DFT results

Formula & Symmetry & Case & Theory & Remark & Result & experimental value \\
\hline
rock-salt ScSe & Fm-3m & -1% biaxial strain in the (001) plane & GW (G₀W₀@PBEsol) & - & density of states within about 0.2 eV of the Fermi energy 0.548 states/eV per atom; Fermi velocity averaged over the Fermi surface 7.345 10⁵ m/s & - \\
Cd₄CsP₃ & #123 & - & DFT (r2SCAN) & - & lowest zone-center optical phonon frequency (negative if imaginary) 40.58 cm⁻¹; directionally averaged lattice thermal conductivity κL at 300 K 1.213 W/m·K; lattice thermal conductivity κ⊥ (normal to c) at 300 K 1.572 W/m·K; lattice contribution to the c-axis thermal conductivity at 300 K 0.496 W/m·K; isotopically pure lattice thermal conductivity κ_pure at 300 K, averaged over x, y and z 1.218 W/m·K & - \\
Ta₃Zr₅ & #123 & - & r2SCAN+D3(BJ)+SOC & - & density of states within about 0.2 eV of the Fermi energy 1.588 states/eV per atom & - \\
Pt4CuAgGa2 & Cmmm & - & rev-vdW-DF2 & - & formation energy per atom -0.37 eV atom⁻¹ & - \\
Cd₂PbS₂Se₂ & #42 & - & LAK & - & formation energy per atom -0.54 eV atom⁻¹ & - \\
Zr3C2 & R-3c & - & SCAN+rVV10 & - & formation energy per atom -0.77 eV atom⁻¹ & - \\
IrPb & #194 & - & DFT (r2SCAN) & - & volume per atom 21.0 Å³ per atom & volume = 19.21 Å³/atom (diffraction) \\
CaHgNi₄ & #216 & - & HSEsol & doubtful: the run may have ended in a false, metastable or unconverged electronic or spin state & spin polarization ratio near the Fermi energy -65.00 %; largest atomic spin magnetic moment 0.564 μB & - \\